{"formula": "tetragonal PbTiO3", "sg": "P4mm", "case": "+0.8% biaxial strain in the (001) plane", "xc": "PBEsol", "lattice parameter a [Å]": 3.906, "cell parameter along the c axis [Å]": 4.108, "mass density [g/cm^3]": 8.031, "average nearest-neighbor distance [Å]": 2.008, "minimum first-shell distance around Ti [Å]": 1.783, "maximum first-shell Ti–neighbour separation r_max [Å]": 1.976, "lab value": "unstrained PbTiO3 (tetragonal, P4mm): a = 3.905, c = 4.152 Å (298 K), density 7.999 g/cm³ (single crystal)"}
{"formula": "AuGaSeTe", "sg": "R3m", "xc": "SevenNet-0 (machine-learned potential)", "elastic stiffness c44 [GPa]": 5.44, "Voigt-Reuss-Hill Poisson ratio ν_VRH": 0.408, "longitudinal wave speed cL in a polycrystal [km s⁻¹]": 2.862, "isotropic aggregate VS [km s⁻¹]": 1.130, "Debye temperature from elastic constants [K]": 124.5}
{"formula": "ScF3", "sg": "Pm-3m", "xc": "r2SCAN", "bulk modulus K [GPa]": 94, "lab value": "bulk modulus 60 GPa (powder, high-pressure diffraction in silicone oil)"}
{"formula": "SiSe₂", "sg": "I-42d", "xc": "HSE06+D3(BJ)", "theoretical bandgap [eV]": 3.4, "lab value": "SiSe2 (phase not stated): band gap 2.4 eV"}
{"formula": "In4PAs3", "sg": "Cmmm", "xc": "GFN1-xTB (tight binding)", "average volume per atom [Å^3/atom]": 19}
{"formula": "Zr₆TiTe₂", "sg": "P-62m", "xc": "SCAN", "average volume per atom [Å^3/atom]": 22}
{"formula": "AgCuSn₂", "sg": "P-3m1", "xc": "PBEsol", "density of states within about 0.4 eV of the Fermi energy [states/eV per atom]": 0.336}
{"formula": "LuBa₂Cu₃O₆", "sg": "P4/mmm", "case": "-0.8% biaxial strain in the (001) plane", "xc": "r2SCAN", "strain energy [meV atom⁻¹]": 1.769, "average in-plane stress (tensile positive) [GPa]": -2.559}
{"formula": "Zr2Si", "sg": "I4/mcm", "case": "on the lattice of Zr2Ga", "xc": "PBE", "theoretical bandgap [eV]": 0.0, "lab value": "unstrained Zr2Si (tetragonal, I4/mcm): band gap 0 eV (metallic, no gap)"}
{"formula": "Fe₆GaAs", "sg": "P-6m2", "case": "no spin", "xc": "LDA", "density of states within about 0.2 eV of the Fermi energy [states/eV per atom]": 2.459}
{"formula": "BaCaSn₂O₆", "sg": "P4/mmm", "xc": "revPBE+D3", "remark": "doubtful", "directional harmonic mean hole mass ⟨1/mh*⟩⁻¹ [m_0]": 1.085}
{"formula": "InAlAsSb", "sg": "Pm", "xc": "r2SCAN", "remark": "doubtful: the gap is so narrow that the bands may be crossed or inverted", "theoretical min. direct gap [eV]": 0.118}
{"formula": "GaAl₃N₄", "sg": "P-43m", "xc": "HSE06@PBE", "theoretical bandgap [eV]": 4.7, "lab value": "Al0.75Ga0.25N (alloy, wurtzite, P63mc): band gap 5.25 eV (film, 300 K, deep-UV photoluminescence)"}
{"formula": "EuScMn₄P₄", "sg": "P2/m", "xc": "PBEsol", "minimum first-shell distance around P [Å]": 2.220, "maximum first-shell P–neighbour separation r_max [Å]": 2.298}
{"formula": "CsCl-type CuZr", "case": "-1.5% biaxial strain in the (111) plane", "xc": "PBEsol", "density of states within about 0.2 eV of the Fermi energy [states/eV per atom]": 1.330, "mean Fermi velocity ⟨vF⟩ [10⁵ m/s]": 3.114, "strain energy [meV atom⁻¹]": 4.623, "average in-plane stress (tensile positive) [GPa]": -2.818}
{"formula": "α-MgSO₄", "xc": "HSE06@PBE", "theoretical min. direct gap [eV]": 7.947}